First-principles data

Formula; Symmetry; System; expt.; Theory; Remark; Result
Y3VCo8; R3m; -; -; PBEsol+DMFT; -; calculated bandgap energy 0.00 eV
ScIrCoGe; F-43m; lattice parameters set to ScIrCoSn values; -; r²SCAN+rVV10; -; net magnetization 0.27 μ_B/atom
Rb2CaMgSb2; I4mm; -; -; HSE06; -; calculated bandgap energy 1.85 eV
Pb3Mg2S5; I4/mmm; -; -; HSE06; doubtful: two programs disagree under PBEsol; unit-cell edge length c 28.13 Å
TaSe5; Cmcm; under biaxial strain of +1% in the (100) plane; -; optB88-vdW; -; DOS near EF (about ±0.4 eV) 0.352 states/eV per atom
Bi2S3; P31c; -0.8% biaxial strain in the (0001) plane; -; r²SCAN; doubtful; hole effective mass mh* harmonically averaged over directions 0.624 mₑ
Zr3PtPdNiCd3; P-62m; -; -; GGA-PBEsol; -; ΔHf -0.48 eV/atom
Ta2NbRu3; P4/mmm; -; -; LDA; -; DOS near EF (about ±0.2 eV) 0.724 states/eV per atom
Ni2AgCuAl6; P3m1; -; -; TASK; -; DOS near EF (about ±0.2 eV) 0.167 states/eV per atom
FePt2Pd6; C2/m; -; -; r²SCAN; -; net magnetization 0.64 μ_B/atom
AuCu4In; Cmmm; -; -; PET-OMat-S (machine-learned potential); -; bulk modulus K 122 GPa
MgLa2Zn3Al4; P-4m2; -; -; r²SCAN; -; bulk modulus K 70 GPa
Ag2ZnO4; Fd-3m; lattice parameters set to Cu2ZnO4 values; -; GGA-PBEsol; doubtful: a missing or small moment may come from starting with too little spin, or none; DOS near EF (about ±0.4 eV) 0.971 states/eV per atom
Ga4Al3P2As5; Imm2; -; -; r²SCAN; -; ΔHf -0.54 eV/atom
C2H10N2OS3W; P21/c; -; -; rVV10; -; ΔHf -0.49 eV/atom
Ba3SrCu4O8; Cm; under biaxial strain of +3% in the (010) plane; -; r²SCAN; -; "unit-cell parameter a 7.992 Å; b-axis length 7.898 Å; unit-cell edge length c 8.673 Å; crystal density 5.501 g/cc; nearest-neighbor distance averaged over all atoms 2.113 Å; minimum first-shell coordination distance d_min of Cu 1.900 Å"
copper indium selenide; R-3m; under biaxial strain of -1.5% in the (0001) plane; unstrained CuInSe2 (chalcopyrite, I-42d): band gap = 1.04 eV (single crystal, 300 K, spectroscopic ellipsometry); HSE06; -; calculated bandgap energy 0.00 eV
Cu2AlGaO4; R-3m; -; -; r²SCAN; -; ΔHf -1.89 eV/atom
Sr4Au4AsPBi2; P3m1; lattice parameters set to Sr4Ag4AsPBi2 values; -; r²SCAN; -; "nearest-neighbor distance averaged over all atoms 2.938 Å; Au-site bond length averaged over the 3 nearest neighbours 2.721 Å"
La3B2C2O2; C2/m; -; -; GGA-PBEsol; -; DOS near EF (about ±0.2 eV) 0.292 states/eV per atom
RbNa2VO4; I-42m; -; -; HSE06; doubtful; hole effective mass mh* harmonically averaged over directions 3.536 mₑ
paramontroseite vanadium(IV) oxide; -; under biaxial strain of -1.6% in the (010) plane; unstrained VO2 (phase not stated): optical gap = 0.6 eV (semiconducting low-temperature phase, approximate, gradual absorption edge, optical absorption); PBEsol+SOC; -; calculated bandgap energy 0.00 eV
AlB2-type hafnium diboride; P6/mmm; uniaxial [1-100] strain of +2%; -; GGA-PBEsol; -; "DOS near EF (about ±0.2 eV) 0.108 states/eV per atom; strain energy 6.515 meV/atom; uniaxial normal stress (compression negative) 10.92 GPa"
Pu2Rh2In; P4/mbm; +1.6% uniaxial strain along [100]; -; GGA-PBEsol; -; atomic volume 20.2 Å3/atom